Simulation summary

Within DFT (r2SCAN), InScO3 (No. 156) is found to have a volume per atom of 12 Å³/atom.
Within PET-OMat-S (machine-learned potential), Nb7Co6 μ phase (-1.5% biaxial strain in the (0001) plane) is found to have a volume per atom of 14 Å³/atom.
Ba4Ti3O10 (No. 64) (-2.25% uniaxial strain along [010]) was studied in DFT (PBEsol), where its volume per atom equals 13 Å³/atom.
Within rev-vdW-DF2, ordered MoS0.5Te1.5 (No. 156) (P3m1 order with 22% unlike pairs) is found to have a volume per atom of 23 Å³/atom.
Within DFT (PBE), ordered Zr0.5Ti0.5Se2 (No. 115) is found to have a volume per atom of 23 Å³/atom. In the lab, Zr0.5Ti0.5Se2 (P2/m) shows a volume of 23.13 Å³/atom (diffraction).
MoP (No. 187) (+1.2% biaxial strain in the (0001) plane) was studied in DFT (PBE), where its volume per atom equals 15 Å³/atom. As measured, unstrained MoP (P-6m2) has a volume of 14.35 Å³/atom (diffraction).
SrAl2Si2 (No. 164) (at 6 GPa) was studied in PET-OMAD-S (machine-learned potential), where its volume per atom equals 20 Å³/atom.
BiSbO4 (I41/a) (at 7.5 GPa) was studied in PET-OMat-S (machine-learned potential), where its volume per atom equals 13 Å³/atom. Measurements on BiSbO4 (C2/c) at ambient pressure find a volume of 12.86 Å³/atom (293 K, diffraction).
Within DFT (LDA), ordered In0.5Al0.5As0.5Sb0.5 (No. 160) is found to have a volume per atom of 28 Å³/atom.
Within MACE-MPA-0 (machine-learned potential), HfZrS4 (P-4m2) is found to have a volume per atom of 21 Å³/atom.
Within SevenNet-l3i5 (machine-learned potential), LuCoGa5 (No. 123) (-2% uniaxial strain along [001]) is found to have a volume per atom of 17 Å³/atom.
Within DFT (PBE), ordered IrNiGe0.5Si0.5 (No. 187) is found to have a volume per atom of 13 Å³/atom.